DFT results

At the DFT (LDA) level, InBP2 (P-3m1) shows an electronic DOS in a window of about ±0.2 eV centered on the Fermi energy of 0.361 states/eV per atom. At the B3LYP level, PtK2Br4 (P4/mmm) (+2.4% biaxial strain in the (001) plane) shows a calculated VBM–CBM gap of 3.10 eV. According to DFT-PBE, Ti2CaSr2O7 (I4mm) (+1.5% biaxial strain in the (100) plane) has a volume of 13.2 Å³ per atom. According to revTPSS, Ir2MoZrSi2 (Pmc21) (at 8 GPa) has a volume of 14.4 Å³ per atom. According to DFT (r2SCAN), ReSnSe4 (P2/m) (remark: doubtful: it includes the strain energy of another functional's geometry) has a formation enthalpy of -0.24 eV per atom. At the DFT-PBEsol level, B32 CdLi shows a calculated density of 5.485 g/cm³, a mean nearest-neighbour distance of 2.863 Å, an a-axis lattice constant of 6.612 Å and an average distance from the Cd site to its 8 nearest neighbors of 2.863 Å. Experiment gives CdLi (Fd-3m) a = 6.715 Å (B32). According to EAM (force field), fcc W has a volume of 17.5 Å³ per atom. Measurements on W (Im-3m) find a volume of 15.85 Å³/atom (298 K, diffraction). At the DFT-PBEsol level, TiWSi2 (Pmm2) (+2% biaxial strain in the (001) plane) shows a volume of 14.7 Å³ per atom. At the DFT-PBE level, CoMnF4 (Cmm2) (-0.8% uniaxial strain along [010]) shows a calculated VBM–CBM gap of 0.63 eV. According to optB88-vdW, Mo2S3Te (P3m1) has a calculated direct gap Eg,dir of 0.970 eV. At the MACE-MPA-0 (machine-learned potential) level, BiNaS2 (R-3m) (+1.5% biaxial strain in the (0001) plane) shows a strain energy of 3.058 meV atom⁻¹ and a mean biaxial stress (tension positive) of 1.308 GPa. According to DFT-PBEsol, ReO3-type WO3 (+0.8% biaxial strain in the (111) plane) has a strain energy of 1.415 meV atom⁻¹ and a mean biaxial stress (tension positive) of 2.404 GPa. According to DFT-PBEsol, ScGaN2 (Pmc21) has an electron band mass of 0.31 m_0. At the DFT-PBEsol level, FePt3Pd2 (Pmmm) shows a net magnetization of 0.66 Bohr magnetons per atom. According to HSEsol, IrSbSe (Pca21) has a calculated VBM–CBM gap of 1.59 eV. At the DFT (r2SCAN) level, AlGa5P4As2 (Cm) (remark: doubtful: it includes the strain energy of another functional's geometry) shows a formation enthalpy of -0.52 eV per atom.